Computed values

Q: What does Boltzmann equation in the hybrid HSE06 give for Al1 In1 O3 (P6_3/mmc, No. 194)?
A: The relative coherence contribution to the lattice thermal conductivity at 300 K (BTE, HSE06) is 1.03 %, the lattice thermal conductivity anisotropy ratio κ_max/κ_min at 300 K (BTE, HSE06) is 1.17, the κ_L along the lowest-κ direction at 300 K (HSE06, BTE) is 24.50 W/(m·K), the average frequency-normalised phonon broadening at 300 K at the HSE06 level is 1.1 % and the mean phonon thermal conductivity at 300 K from Boltzmann transport with the HSE06 hybrid functional is 27.36 W/(m·K).

Q: What does Boltzmann equation in the hybrid HSE06 give for Hg1 Mg1 Te2 (R3m, No. 160)?
A: The relative coherence contribution to the lattice thermal conductivity at 300 K (BTE, HSE06) is 2.71 %, the lattice thermal conductivity anisotropy ratio κ_max/κ_min at 300 K (BTE, HSE06) is 1.39, the phonon thermal conductivity κ_ph at 300 K in the direction of poorest heat conduction, calculated with HSE06 is 2.01 W/(m·K), the HSE06-BTE average phonon linewidth normalized by frequency at 300 K is 4.01 % and the mean phonon thermal conductivity at 300 K from Boltzmann transport with the HSE06 hybrid functional is 2.53 W/(m·K).

Q: What does Boltzmann equation in the hybrid HSE06 give for m-hafnia?
A: The relative coherence contribution to the lattice thermal conductivity at 300 K (BTE, HSE06) is 2.90 %, the lattice thermal conductivity anisotropy ratio κ_max/κ_min at 300 K (BTE, HSE06) is 1.28, the κ_L along the lowest-κ direction at 300 K (HSE06, BTE) is 10.33 W/(m·K), the HSE06-BTE average phonon linewidth normalized by frequency at 300 K is 1.42 %, the mean phonon thermal conductivity at 300 K from Boltzmann transport with the HSE06 hybrid functional is 12.15 W/(m·K) and the κ_l,avg (HSE06, T = 300 K, grain size 20 nm) is 5.19 W/(m·K).
In experiments on it, the thermal conductivity is 1.14 W/(m K) (monoclinic).

Q: What does Boltzmann equation in the hybrid HSE06 give for monoclinic Cu2SiS3?
A: The relative coherence contribution to the lattice thermal conductivity at 300 K (BTE, HSE06) is 6.26 %, the lattice thermal conductivity anisotropy ratio κ_max/κ_min at 300 K (BTE, HSE06) is 1.34, the phonon thermal conductivity κ_ph at 300 K in the direction of poorest heat conduction, calculated with HSE06 is 2.47 W/(m·K), the HSE06-BTE average phonon linewidth normalized by frequency at 300 K is 4.79 % and the mean phonon thermal conductivity at 300 K from Boltzmann transport with the HSE06 hybrid functional is 2.77 W/(m·K).
When Cu2SiS3 (Cc) is measured, the thermal conductivity is 1.2 W/(m K) (low-temperature allotrope, polycrystal, 298 K).

Task: estimate the Boltzmann equation in the hybrid HSE06 result for wurtzite-derived magnesium germanium nitride.
Answer: relative coherence contribution to the lattice thermal conductivity at 300 K (BTE, HSE06) 0.43 %, lattice thermal conductivity anisotropy ratio κ_max/κ_min at 300 K (BTE, HSE06) 1.08, phonon thermal conductivity κ_ph at 300 K in the direction of poorest heat conduction, calculated with HSE06 64.09 W/(m·K), HSE06-BTE average phonon linewidth normalized by frequency at 300 K 0.41 % and mean phonon thermal conductivity at 300 K from Boltzmann transport with the HSE06 hybrid functional 66.93 W/(m·K)

Task: estimate the Boltzmann equation in the hybrid HSE06 result for N3 Ta1 Zn2 (Cmc2_1, No. 36).
Answer: relative coherence contribution to the lattice thermal conductivity at 300 K (BTE, HSE06) 0.87 %, lattice thermal conductivity anisotropy ratio κ_max/κ_min at 300 K (BTE, HSE06) 1.17, phonon thermal conductivity κ_ph at 300 K in the direction of poorest heat conduction, calculated with HSE06 20.5 W/(m·K), HSE06-BTE average phonon linewidth normalized by frequency at 300 K 0.98 % and mean phonon thermal conductivity at 300 K from Boltzmann transport with the HSE06 hybrid functional 21.86 W/(m·K)

Task: estimate the Boltzmann equation in the hybrid HSE06 result for Cr1 O3 Rb2 (C2/c, No. 15).
Answer: relative coherence contribution to the lattice thermal conductivity at 300 K (BTE, HSE06) 25.52 % and HSE06-BTE average phonon linewidth normalized by frequency at 300 K 5.83 %

Task: estimate the Boltzmann equation in the hybrid HSE06 result for terbium(III) selenide (Pnma, No. 62).
Answer: relative coherence contribution to the lattice thermal conductivity at 300 K (BTE, HSE06) 9.03 %, lattice thermal conductivity anisotropy ratio κ_max/κ_min at 300 K (BTE, HSE06) 1.55, phonon thermal conductivity κ_ph at 300 K in the direction of poorest heat conduction, calculated with HSE06 1.80 W/(m·K), HSE06-BTE average phonon linewidth normalized by frequency at 300 K 1.40 % and mean phonon thermal conductivity at 300 K from Boltzmann transport with the HSE06 hybrid functional 2.16 W/(m·K)

Task: estimate the Boltzmann equation in the hybrid HSE06 result for La4 O12 Ti3 (R-3, No. 148).
Answer: relative coherence contribution to the lattice thermal conductivity at 300 K (BTE, HSE06) 26.52 %, lattice thermal conductivity anisotropy ratio κ_max/κ_min at 300 K (BTE, HSE06) 1.11, κ_L along the lowest-κ direction at 300 K (HSE06, BTE) 2.40 W/(m·K), HSE06-BTE average phonon linewidth normalized by frequency at 300 K 3.57 % and average lattice thermal conductivity at 300 K (HSE06) 2.58 W/(m·K)

Q: What does Boltzmann equation in the hybrid HSE06 give for pyrochlore yttrium pyrogermanate (Fd-3m, No. 227)?
A: The relative coherence contribution to the lattice thermal conductivity at 300 K (BTE, HSE06) is 9.66 %, the lattice thermal conductivity anisotropy ratio κ_max/κ_min at 300 K (BTE, HSE06) is 1.00, the phonon thermal conductivity κ_ph at 300 K in the direction of poorest heat conduction, calculated with HSE06 is 6.33 W/(m·K), the HSE06-BTE average phonon linewidth normalized by frequency at 300 K is 2.48 % and the mean phonon thermal conductivity at 300 K from Boltzmann transport with the HSE06 hybrid functional is 6.33 W/(m·K).

Task: estimate the Boltzmann equation in the hybrid HSE06 result for scandia (R-3c, No. 167).
Answer: relative coherence contribution to the lattice thermal conductivity at 300 K (BTE, HSE06) 3.17 %, lattice thermal conductivity anisotropy ratio κ_max/κ_min at 300 K (BTE, HSE06) 1.01, κ_L along the lowest-κ direction at 300 K (HSE06, BTE) 15.49 W/(m·K), average frequency-normalised phonon broadening at 300 K at the HSE06 level 1.4 % and average lattice thermal conductivity at 300 K (HSE06) 15.55 W/(m·K)
In experiments on Sc2O3 (Ia-3), the thermal conductivity is 16.5 W/(m K) (single crystal).

Q: What does Boltzmann equation in the hybrid HSE06 give for Mo1 O6 Sc2 (P4_2/mnm, No. 136)?
A: The relative coherence contribution to the lattice thermal conductivity at 300 K (BTE, HSE06) is 17.52 %, the lattice thermal conductivity anisotropy ratio κ_max/κ_min at 300 K (BTE, HSE06) is 1.01, the phonon thermal conductivity κ_ph at 300 K in the direction of poorest heat conduction, calculated with HSE06 is 5.05 W/(m·K), the HSE06-BTE average phonon linewidth normalized by frequency at 300 K is 5.50 % and the mean phonon thermal conductivity at 300 K from Boltzmann transport with the HSE06 hybrid functional is 5.07 W/(m·K).

Task: estimate the Boltzmann equation in the hybrid HSE06 result for Ca1 Cu1 F4 (I4/mcm, No. 140).
Answer: relative coherence contribution to the lattice thermal conductivity at 300 K (BTE, HSE06) 11.53 % and average frequency-normalised phonon broadening at 300 K at the HSE06 level 3.3 %

Q: What does Boltzmann equation in the hybrid HSE06 give for O1 P1 Sm1 Zn1 (R-3m, No. 166)?
A: The relative coherence contribution to the lattice thermal conductivity at 300 K (BTE, HSE06) is 1.79 %, the lattice thermal conductivity anisotropy ratio κ_max/κ_min at 300 K (BTE, HSE06) is 1.80, the κ_L along the lowest-κ direction at 300 K (HSE06, BTE) is 5.47 W/(m·K), the HSE06-BTE average phonon linewidth normalized by frequency at 300 K is 1.94 % and the average lattice thermal conductivity at 300 K (HSE06) is 8.39 W/(m·K).

Q: What does Boltzmann equation in the hybrid HSE06 give for antiperovskite Ca3BiN (Pm-3m, No. 221)?
A: The relative coherence contribution to the lattice thermal conductivity at 300 K (BTE, HSE06) is 5.35 %, the lattice thermal conductivity anisotropy ratio κ_max/κ_min at 300 K (BTE, HSE06) is 1.00, the κ_L along the lowest-κ direction at 300 K (HSE06, BTE) is 5.24 W/(m·K), the HSE06-BTE average phonon linewidth normalized by frequency at 300 K is 2.05 %, the mean phonon thermal conductivity at 300 K from Boltzmann transport with the HSE06 hybrid functional is 5.24 W/(m·K) and the κ_l,avg (HSE06, T = 300 K, grain size 50 nm) is 3.4 W/(m·K).

Q: What does Boltzmann equation in the hybrid HSE06 give for rutile germania?
A: The relative coherence contribution to the lattice thermal conductivity at 300 K (BTE, HSE06) is 0.55 %, the HSE06 anisotropy ratio (max/min) of the lattice thermal conductivity at 300 K is 1.64, the phonon thermal conductivity κ_ph at 300 K in the direction of poorest heat conduction, calculated with HSE06 is 38.25 W/(m·K), the average frequency-normalised phonon broadening at 300 K at the HSE06 level is 0.9 % and the mean phonon thermal conductivity at 300 K from Boltzmann transport with the HSE06 hybrid functional is 46.40 W/(m·K).
In the lab, GeO2 (P42/mnm) shows a thermal conductivity of 52.9 W/(m K) (film, 1100 nm, along c, 300 K, time-domain thermoreflectance).

Task: estimate the Boltzmann equation in the hybrid HSE06 result for Ca2 O8 V3 (C2/m, No. 12).
Answer: relative coherence contribution to the lattice thermal conductivity at 300 K (BTE, HSE06) 12.56 % and HSE06-BTE average phonon linewidth normalized by frequency at 300 K 4.16 %

Q: What does Boltzmann equation in the hybrid HSE06 give for Ag2 Mg1 S1 Se3 Si1 (Cm, No. 8)?
A: The relative coherence contribution to the lattice thermal conductivity at 300 K (BTE, HSE06) is 12.64 %, the lattice thermal conductivity anisotropy ratio κ_max/κ_min at 300 K (BTE, HSE06) is 1.29, the κ_L along the lowest-κ direction at 300 K (HSE06, BTE) is 0.96 W/(m·K), the HSE06-BTE average phonon linewidth normalized by frequency at 300 K is 4.78 % and the average lattice thermal conductivity at 300 K (HSE06) is 1.09 W/(m·K).

Task: estimate the Boltzmann equation in the hybrid HSE06 result for Ag1 Cu1 Sn1 Te4 Zn1 (I-4, No. 82).
Answer: relative coherence contribution to the lattice thermal conductivity at 300 K (BTE, HSE06) 2.32 % and average frequency-normalised phonon broadening at 300 K at the HSE06 level 2.1 %

Task: estimate the Boltzmann equation in the hybrid HSE06 result for Al1 O3 V1 (R-3, No. 148).
Answer: relative coherence contribution to the lattice thermal conductivity at 300 K (BTE, HSE06) 2.20 % and HSE06-BTE average phonon linewidth normalized by frequency at 300 K 0.97 %

Q: What does Boltzmann equation in the hybrid HSE06 give for Mg1 Mn1 O6 Ti2 (R3, No. 146)?
A: The relative coherence contribution to the lattice thermal conductivity at 300 K (BTE, HSE06) is 7.47 % and the average frequency-normalised phonon broadening at 300 K at the HSE06 level is 2.5 %.

Q: What does Boltzmann equation in the hybrid HSE06 give for Ga1 La3 O6 (Cmc2_1, No. 36)?
A: The relative coherence contribution to the lattice thermal conductivity at 300 K (BTE, HSE06) is 14.00 %, the HSE06 anisotropy ratio (max/min) of the lattice thermal conductivity at 300 K is 1.73, the phonon thermal conductivity κ_ph at 300 K in the direction of poorest heat conduction, calculated with HSE06 is 2.06 W/(m·K), the average frequency-normalised phonon broadening at 300 K at the HSE06 level is 2.8 % and the mean phonon thermal conductivity at 300 K from Boltzmann transport with the HSE06 hybrid functional is 2.73 W/(m·K).

Task: estimate the Boltzmann equation in the hybrid HSE06 result for As1 Ga1 Mg2 N4 (Pmn2_1, No. 31).
Answer: relative coherence contribution to the lattice thermal conductivity at 300 K (BTE, HSE06) 0.37 %, lattice thermal conductivity anisotropy ratio κ_max/κ_min at 300 K (BTE, HSE06) 1.46, κ_L along the lowest-κ direction at 300 K (HSE06, BTE) 46.89 W/(m·K), HSE06-BTE average phonon linewidth normalized by frequency at 300 K 0.52 %, mean phonon thermal conductivity at 300 K from Boltzmann transport with the HSE06 hybrid functional 61.09 W/(m·K) and κ_l,avg (HSE06, T = 300 K, grain size 20 nm) 9.21 W/(m·K)

Q: What does Boltzmann equation in the hybrid HSE06 give for zinc-blende boron phosphide (F-43m, No. 216)?
A: The relative coherence contribution to the lattice thermal conductivity at 300 K (BTE, HSE06) is 0.11 %, the lattice thermal conductivity anisotropy ratio κ_max/κ_min at 300 K (BTE, HSE06) is 1.00, the κ_L along the lowest-κ direction at 300 K (HSE06, BTE) is 555.52 W/(m·K), the HSE06-BTE average phonon linewidth normalized by frequency at 300 K is 0.14 % and the average lattice thermal conductivity at 300 K (HSE06) is 555.5 W/(m·K).
As measured, it has a thermal conductivity of 350 W/(m K) (300 K).